Calculated properties

trigonal ordered NbS0.25Se1.75 in P3m1, -2% biaxial strain parallel to (0001); PBE+D3(BJ); mean atomic volume 19.7 Å^3/atom
rhombohedral SrSc2ZrO6 in R32; DFT (PBEsol); CBM effective mass 0.69 mₑ
tetragonal Sr2AlNbO6 (strontium aluminum niobate) in P4/mmm, +1.6% biaxial strain in (001), no Poisson relaxation; DFT-LDA; nearest-neighbor distance averaged over all atoms 2.074 Å; smallest first-neighbour distance of niobium 1.940 Å; largest Nb–ligand distance in the first coordination shell 1.976 Å
tetragonal SrAg2Si2 in I4/mmm; DFT-LDA; mean density of states in a window of roughly ±0.2 eV centred on E_F 0.291 states/eV per atom
orthorhombic HfSiO4 (hafnium orthosilicate) in Ima2; RPBE; theoretical E_g 4.49 eV; vs observed: HfSiO4 (amorphous): band gap = 6.0 eV
InGaSb2 in P3m1, -1% biaxial strain in the (0001) plane; WC; energy relative to the unstrained structure 1.937 meV atom⁻¹; mean in-plane stress σ_∥ (positive = tensile) -1.013 GPa
tetragonal Ag2S (silver(I) sulfide) in P43212; DFT-LDA; mean density of states in a window of roughly ±0.4 eV centred on E_F 0.152 states/eV per atom; ω_max(Γ) of the simulation cell 305.0 cm-1
trigonal Mg3SSeTe in P3m1, -1% uniaxial deformation along [11-20]; DFT (PBE); average lateral strain 0.317 %
trigonal PbGe5C2 in P3m1, at 8 GPa; DFT (PBEsol); relative change in volume ΔV/V_0 -7.232 %
orthorhombic Ti4VCN4 in Immm, -1.5% biaxial strain in (001), no Poisson relaxation; LAK; theoretical E_g 0.00 eV
orthorhombic Au2PbPAs in Amm2; SevenNet-0 (machine-learned potential); lowest zone-center optical phonon frequency (negative if imaginary) -39.50 cm-1
Cd2Hg2S3Se in P3m1, +2% biaxial strain in the (10-10) plane, other dimensions held; DFT (PBE) (remark: without LO-TO splitting); highest Γ-point phonon frequency 255 cm-1
3R-molybdenum(IV) sulfide; rVV10 (remark: without LO-TO splitting); highest Γ-point phonon frequency 441 cm-1; vs observed: MoS2 (P63/mmc): highest zone-centre phonon = 470 cm⁻¹ (300 K, infrared reflectivity)
orthorhombic TeTiO4 in Cmmm; r²SCAN+rVV10; CBM effective mass 0.43 mₑ
ilmenite-type manganese metastannate, -3% biaxial strain parallel to (0001); rigid-ion Morse (force field); mean atomic volume 11.7 Å^3/atom; vs observed: unstrained MnSnO3 (R-3): volume = 12.02 Å³/atom (diffraction)
rhombohedral SnSb2P2I2 in R3m; PET-MAD-S 1.6 (machine-learned potential); mean atomic volume 29.0 Å^3/atom